Computed values

formula, symmetry, case, method, remark, result, lab value
In4Al4As7Sb, Pm, -, PBE, -, calculated widest gap in the density of states around E_F 0.273 eV; calculated gap between the highest occupied and lowest unoccupied levels 0.273 eV, -
monoclinic ordered Ge0.25Si0.75O2, C2, "substitutional N on the O site (N_{O}) (site 2 of 4), 6.25% N doping", LDA, -, calculated widest gap in the density of states around E_F 3.584 eV; calculated gap between the highest occupied and lowest unoccupied levels 0.574 eV, -
WSSe, P-6m2, -, HSEsol, -, calculated widest gap in the density of states around E_F 0.674 eV; calculated gap between the highest occupied and lowest unoccupied levels 0.674 eV, "WSSe (P3m1): optical gap = 1.9 eV (film, 1 layer, 0 K, photoluminescence)"
tetragonal ordered BaHg0.5Zn0.5O2, P4/mmm, "+2% biaxial strain in the (001) plane, indexed on the ordered cell", PBEsol, "doubtful: the k-points may have missed a band edge, or a crossing of bands", calculated widest gap in the density of states around E_F 0.505 eV, -
monoclinic ordered CdS0.25Se0.75, Cm, "neutral Se-on-S antisite (Se_{S}), supercell of 32 atoms", PBEsol, -, calculated widest gap in the density of states around E_F 0.615 eV; calculated gap between the highest occupied and lowest unoccupied levels 0.615 eV, -
triclinic SiO2 (silicon dioxide), P1, "neutral H interstitial defect (H_{i}), supercell of 24 atoms", PBE+D3(BJ), -, calculated widest gap in the density of states around E_F 5.314 eV; calculated gap between the highest occupied and lowest unoccupied levels 5.314 eV, "undoped SiO2 (amorphous, fused silica): band gap = 9.0 eV (298 K)"
monoclinic KFeS2 (potassium dithioferrate), C2/c, "substitutional Se on the S site (Se_{S}), substituted fraction x = 1/16", PBE0, -, calculated widest gap in the density of states around E_F 3.326 eV; calculated gap between the highest occupied and lowest unoccupied levels 3.326 eV; maximum site-projected spin moment 3.545 μB, undoped KFeS2 (C2/c): band gap = 0.35 eV
rock-salt lead(II) telluride, -, "neutral Pb vacancy (V_{Pb}), supercell of 32 atoms", PBEsol, "doubtful: the moment doesn't fit the electron count, so bands are partly filled on this k-mesh", calculated widest gap in the density of states around E_F 0.598 eV; calculated gap between the highest occupied and lowest unoccupied levels 0.000 eV, "undoped PbTe (rock salt, Fm-3m): band gap = 0.19 eV (4 K, earlier experiment)"
monoclinic Al2Se3 (aluminium selenide), Cc, "substitutional Sb on the Se site (Sb_{Se}) (site 1 of 3), 5.56% Sb doping", HSE03, "doubtful: a missing or small moment may come from starting with too little spin, or none", calculated widest gap in the density of states around E_F 1.037 eV; calculated gap between the highest occupied and lowest unoccupied levels 0.000 eV; net spin magnetic moment per cell 0.000 μB; maximum site-projected spin moment 0.000 μB, "undoped Al2Se3 (α, monoclinic, Cc): band gap = 3.1 eV"
orthorhombic Y2PF3, Cmmm, "neutral P vacancy (V_{P}), supercell of 24 atoms", HSE03, doubtful, calculated widest gap in the density of states around E_F 0.776 eV, -
tetragonal ordered Sn0.5Ge0.5O, P4/nmm, "neutral Sn-on-Ge antisite (Sn_{Ge}), supercell of 32 atoms", r2SCAN, -, calculated widest gap in the density of states around E_F 0.871 eV; calculated gap between the highest occupied and lowest unoccupied levels 0.871 eV, -
orthorhombic TaAsO5, Pnma, "neutral O vacancy (V_{O}) (site 1 of 4), supercell of 28 atoms", HSE06@PBE, -, calculated widest gap in the density of states around E_F 4.021 eV; calculated gap between the highest occupied and lowest unoccupied levels 4.021 eV, -